Relaxed structures from a DFT study of Co on W's site in WSe2 (P63/mmc)

They can include metastable forms and reference structures, such as a clean host or a free molecule. Learned potentials proposed many of the starting structures, and made any amorphous part.

A periodic cell (CoSe36W17, net moment 3 μB), relaxed in DD-RSH-CAM with forces of up to 0.20 eV/Å left:
54
Lattice="9.9001 0 0 4.95 8.5737 0 0 0 13.1509" pbc="T T T"
Se 1.728 0.875 1.628
Se 4.975 0.943 1.603
Se 6.594 3.817 1.633
Se 9.867 3.903 1.636
Se 4.951 6.676 1.634
Se 8.286 6.684 1.56
Se 11.552 6.697 1.607
Se 8.257 0.972 1.652
Se 3.241 3.782 1.67
W 3.356 1.812 3.284
W 6.556 1.903 3.284
Co 9.987 1.913 3.285
W 4.927 4.753 3.284
W 8.172 4.875 3.285
W 11.494 4.855 3.285
W 6.671 7.506 3.283
W 9.905 7.623 3.284
W 13.177 7.6 3.283
Se 1.727 0.874 4.936
Se 8.257 0.972 4.919
Se 3.241 3.781 4.899
Se 6.594 3.817 4.936
Se 9.868 3.905 4.936
Se 4.951 6.676 4.932
Se 4.976 0.941 4.966
Se 8.286 6.684 5.008
Se 11.554 6.699 4.961
Se 3.297 1.904 8.206
Se 6.599 1.904 8.205
Se 9.898 1.904 8.203
Se 4.945 4.762 8.207
Se 8.247 4.761 8.207
Se 11.546 4.761 8.204
Se 6.596 7.62 8.208
Se 9.899 7.623 8.211
Se 13.198 7.623 8.204
W 1.652 0.957 9.86
W 4.953 0.961 9.86
W 8.254 0.958 9.86
W 3.3 3.813 9.86
W 6.601 3.813 9.86
W 9.903 3.814 9.859
W 4.95 6.673 9.86
W 8.251 6.671 9.86
W 11.557 6.671 9.859
Se 3.297 1.904 11.515
Se 6.6 1.904 11.515
Se 9.898 1.904 11.516
Se 4.945 4.761 11.512
Se 8.247 4.76 11.512
Se 11.547 4.761 11.514
Se 6.596 7.62 11.513
Se 9.9 7.62 11.509
Se 13.197 7.622 11.515

A periodic cell (CoSe36W17, charge +1, net moment 2 μB), relaxed in HSE06 with forces of up to 0.13 eV/Å left:
54
Lattice="9.9001 0 0 4.95 8.5737 0 0 0 13.1509" pbc="T T T"
Se 4.969 0.944 1.609
Se 6.602 3.813 1.633
Se 4.951 6.646 1.625
Se 8.278 6.694 1.561
Se 11.543 6.703 1.602
Se 1.663 0.897 1.678
Se 8.344 0.989 1.731
Se 3.244 3.782 1.659
Se 9.872 3.886 1.662
W 3.327 1.835 3.283
W 6.574 1.912 3.285
Co 9.912 1.948 3.285
W 4.934 4.745 3.284
W 11.499 4.84 3.284
W 8.193 4.874 3.286
W 6.65 7.494 3.283
W 9.898 7.627 3.284
W 13.194 7.568 3.283
Se 8.343 0.989 4.839
Se 1.66 0.898 4.886
Se 3.244 3.781 4.91
Se 6.601 3.813 4.938
Se 9.873 3.888 4.909
Se 4.95 6.647 4.941
Se 4.968 0.942 4.96
Se 8.278 6.694 5.008
Se 11.545 6.704 4.966
Se 3.298 1.903 8.209
Se 6.601 1.903 8.21
Se 9.901 1.905 8.209
Se 4.947 4.76 8.21
Se 8.248 4.761 8.21
Se 11.549 4.762 8.208
Se 6.598 7.62 8.211
Se 9.9 7.622 8.213
Se 13.2 7.621 8.21
W 1.654 0.956 9.86
W 4.954 0.959 9.86
W 8.257 0.958 9.86
W 3.302 3.812 9.86
W 6.604 3.813 9.86
W 9.904 3.814 9.859
W 4.954 6.671 9.86
W 8.253 6.671 9.86
W 11.556 6.671 9.859
Se 3.298 1.903 11.511
Se 6.601 1.903 11.51
Se 9.901 1.905 11.511
Se 4.947 4.76 11.509
Se 8.249 4.761 11.509
Se 11.548 4.762 11.511
Se 6.598 7.619 11.509
Se 9.901 7.62 11.506
Se 13.2 7.621 11.51

A periodic cell (CoSe36W17, net moment 3 μB), relaxed in HSE06 with forces of up to 0.10 eV/Å left:
54
Lattice="9.9001 0 0 4.95 8.5737 0 0 0 13.1509" pbc="T T T"
Se 4.967 0.93 1.623
Se 6.6 3.791 1.644
Se 9.871 3.884 1.647
Se 4.944 6.636 1.636
Se 8.27 6.675 1.573
Se 11.547 6.683 1.617
Se 1.683 0.875 1.653
Se 8.294 0.951 1.684
Se 3.241 3.764 1.667
W 3.317 1.808 3.288
W 6.579 1.878 3.288
Co 9.962 1.953 3.289
W 4.929 4.728 3.288
W 11.49 4.819 3.287
W 8.196 4.855 3.288
W 6.643 7.493 3.286
W 9.894 7.608 3.287
W 13.187 7.571 3.287
Se 1.683 0.875 4.921
Se 8.295 0.95 4.891
Se 3.241 3.763 4.908
Se 6.6 3.791 4.932
Se 9.871 3.884 4.93
Se 4.944 6.636 4.938
Se 4.967 0.929 4.952
Se 8.27 6.675 5.002
Se 11.548 6.682 4.957
Se 3.296 1.888 8.211
Se 6.598 1.888 8.211
Se 9.898 1.89 8.211
Se 4.944 4.745 8.213
Se 8.246 4.746 8.213
Se 11.546 4.747 8.211
Se 6.595 7.605 8.214
Se 9.898 7.607 8.215
Se 13.198 7.606 8.211
W 1.652 0.941 9.864
W 4.952 0.944 9.864
W 8.254 0.942 9.863
W 3.299 3.797 9.863
W 6.601 3.797 9.864
W 9.902 3.799 9.863
W 4.951 6.656 9.863
W 8.25 6.656 9.863
W 11.555 6.656 9.863
Se 3.296 1.888 11.516
Se 6.599 1.888 11.515
Se 9.898 1.89 11.516
Se 4.944 4.744 11.514
Se 8.246 4.746 11.513
Se 11.547 4.747 11.515
Se 6.595 7.604 11.514
Se 9.899 7.605 11.511
Se 13.198 7.606 11.515

A periodic cell (CoSe36W17, charge +1), relaxed in DD-RSH-CAM:
54
Lattice="9.9001 0 0 4.95 8.5737 0 0 0 13.1509" pbc="T T T"
Se 1.686 0.898 1.647
Se 4.945 0.938 1.599
Se 3.29 3.807 1.643
Se 6.619 3.809 1.636
Se 9.882 3.9 1.632
Se 4.955 6.671 1.63
Se 8.275 6.691 1.585
Se 11.531 6.686 1.59
Se 8.242 0.936 1.685
W 3.338 1.882 3.285
W 6.532 1.893 3.284
Co 9.934 1.958 3.286
W 4.956 4.762 3.284
W 11.544 4.824 3.283
W 8.246 4.852 3.285
W 13.155 7.547 3.283
W 6.659 7.553 3.283
W 9.903 7.628 3.284
Se 1.688 0.898 4.923
Se 8.243 0.934 4.882
Se 3.289 3.808 4.925
Se 6.62 3.807 4.932
Se 9.882 3.9 4.936
Se 4.956 6.67 4.937
Se 4.947 0.938 4.97
Se 8.275 6.692 4.983
Se 11.531 6.683 4.976
Se 3.298 1.903 8.208
Se 6.599 1.902 8.207
Se 9.899 1.904 8.206
Se 4.948 4.761 8.208
Se 8.248 4.761 8.207
Se 11.548 4.76 8.206
Se 6.598 7.619 8.208
Se 9.899 7.621 8.21
Se 13.199 7.62 8.207
W 1.653 0.956 9.861
W 4.954 0.958 9.861
W 8.255 0.956 9.86
W 3.303 3.813 9.86
W 6.605 3.813 9.86
W 9.903 3.814 9.859
W 4.954 6.672 9.861
W 8.252 6.671 9.86
W 11.555 6.671 9.859
Se 3.297 1.904 11.514
Se 6.6 1.903 11.514
Se 9.898 1.905 11.514
Se 4.948 4.761 11.512
Se 8.248 4.762 11.512
Se 11.548 4.761 11.512
Se 6.598 7.619 11.513
Se 9.899 7.619 11.51
Se 13.198 7.62 11.513

A periodic cell (CoSe36W17, net moment 3 μB), relaxed in DD-RSH-CAM with forces of up to 0.16 eV/Å left:
54
Lattice="9.9001 0 0 4.95 8.5737 0 0 0 13.1509" pbc="T T T"
Se 1.723 0.852 1.637
Se 4.968 0.924 1.612
Se 6.599 3.791 1.644
Se 9.868 3.919 1.636
Se 4.946 6.645 1.638
Se 8.277 6.675 1.552
Se 11.542 6.686 1.603
Se 8.257 0.93 1.663
Se 3.234 3.761 1.675
W 3.343 1.798 3.289
W 6.559 1.876 3.288
Co 9.955 1.956 3.288
W 4.932 4.736 3.288
W 11.492 4.849 3.289
W 8.178 4.886 3.288
W 6.669 7.466 3.286
W 9.893 7.604 3.288
W 13.171 7.558 3.286
Se 1.722 0.851 4.939
Se 8.265 0.933 4.903
Se 3.236 3.761 4.903
Se 6.6 3.791 4.931
Se 9.869 3.916 4.94
Se 4.946 6.646 4.935
Se 4.97 0.923 4.965
Se 8.276 6.674 5.024
Se 11.544 6.686 4.973
Se 3.296 1.888 8.209
Se 6.598 1.888 8.21
Se 9.898 1.889 8.209
Se 4.944 4.745 8.21
Se 8.246 4.745 8.211
Se 11.546 4.746 8.209
Se 6.595 7.605 8.212
Se 9.898 7.607 8.214
Se 13.198 7.606 8.21
W 1.652 0.941 9.864
W 4.952 0.945 9.864
W 8.254 0.942 9.864
W 3.3 3.797 9.863
W 6.601 3.798 9.864
W 9.902 3.799 9.863
W 4.951 6.655 9.863
W 8.25 6.656 9.864
W 11.555 6.655 9.863
Se 3.296 1.888 11.519
Se 6.598 1.888 11.518
Se 9.898 1.889 11.519
Se 4.944 4.744 11.516
Se 8.246 4.745 11.515
Se 11.547 4.746 11.517
Se 6.595 7.604 11.516
Se 9.9 7.605 11.512
Se 13.198 7.605 11.517

A periodic cell (CoSe36W17, charge -2, atomic moments summing to 4.5 μB), relaxed in r2SCAN+rVV10:
54
Lattice="9.9001 0 0 4.95 8.5737 0 0 0 13.1509" pbc="T T T"
Se 4.954 0.931 1.603
Se 3.284 3.788 1.64
Se 6.605 3.798 1.634
Se 4.952 6.656 1.635
Se 8.261 6.665 1.613
Se 11.546 6.667 1.606
Se 1.643 0.931 1.658
Se 8.261 0.945 1.663
Se 9.892 3.804 1.652
W 3.335 1.863 3.288
W 6.551 1.882 3.286
Co 9.903 1.895 3.288
W 4.943 4.744 3.288
W 8.239 4.789 3.286
W 11.542 4.792 3.287
W 6.625 7.573 3.289
W 9.9 7.609 3.288
W 13.172 7.567 3.289
Se 1.646 0.929 4.921
Se 8.261 0.943 4.913
Se 3.284 3.789 4.935
Se 6.606 3.798 4.939
Se 9.892 3.8 4.92
Se 4.952 6.654 4.943
Se 4.956 0.93 4.972
Se 8.262 6.663 4.963
Se 11.545 6.665 4.969
Se 3.296 1.889 8.196
Se 6.6 1.888 8.195
Se 9.898 1.891 8.196
Se 4.947 4.747 8.198
Se 8.248 4.747 8.196
Se 11.546 4.747 8.195
Se 6.596 7.607 8.196
Se 9.897 7.607 8.2
Se 13.198 7.609 8.194
W 1.653 0.941 9.863
W 4.953 0.945 9.864
W 8.253 0.942 9.863
W 3.3 3.798 9.863
W 6.603 3.797 9.863
W 9.902 3.801 9.864
W 4.952 6.659 9.863
W 8.249 6.656 9.863
W 11.556 6.656 9.863
Se 3.296 1.888 11.532
Se 6.601 1.888 11.532
Se 9.899 1.89 11.53
Se 4.947 4.746 11.528
Se 8.248 4.746 11.53
Se 11.547 4.747 11.531
Se 6.597 7.607 11.531
Se 9.898 7.605 11.526
Se 13.198 7.608 11.531
